DFT results

With r2SCAN meta-GGA, we obtain for Mg1 N4 Ta2 Ti1 [Pmma, #51] a volume of 10.0 Å³ per atom.
Calculations on O6 Ru1 Ti2 [P-42<sub>1</sub>m, #113] with r2SCAN+U yield a volume of 10.5 Å³ per atom.
With r2SCAN meta-GGA, we obtain for ErRu3O9 [R-3m] a volume of 12.6 Å³ per atom.
Experimentally, Ti2O3 (R-3c) has a volume of 10.44 Å³/atom (diffraction). With r2SCAN meta-GGA, we obtain for dititanium trioxide [Ia-3, #206] a volume of 10.7 Å³ per atom.
When Y2HfS5 (Pnma) is measured, the volume is 19.96 Å³/atom (diffraction). With r2SCAN+rVV10, we obtain for Y2HfS5 [Pnma] a volume of 20.0 Å³ per atom.
Calculations on Ag3 As2 [P2/m, #10] (no spin) with r2SCAN+rVV10 yield a volume of 19.1 Å³ per atom.
Calculations on Ga2 In1 La1 O6 [Pbcn, #60] with r2SCAN meta-GGA yield a volume of 13.2 Å³ per atom.
Calculations on Ta2O3 [R-3] with r2SCAN meta-GGA yield a volume of 13.6 Å³ per atom.
With r2SCAN+rVV10, we obtain for Ga2 Pd1 Se4 [C2/m, #12] a volume of 24.1 Å³ per atom.
In experiments on K3As (P63/mmc), the volume is 36.99 Å³/atom (diffraction). With r2SCAN+rVV10, we obtain for tripotassium arsenide [P6<sub>3</sub>/mmc, #194] a volume of 36.4 Å³ per atom.
With r2SCAN meta-GGA, we obtain for copper(I) hexafluoroarsenate [R-3, #148] a volume of 12.9 Å³ per atom.
With r2SCAN+rVV10, we obtain for F8 Te1 Ti1 [Pbca, #61] a volume of 13.9 Å³ per atom.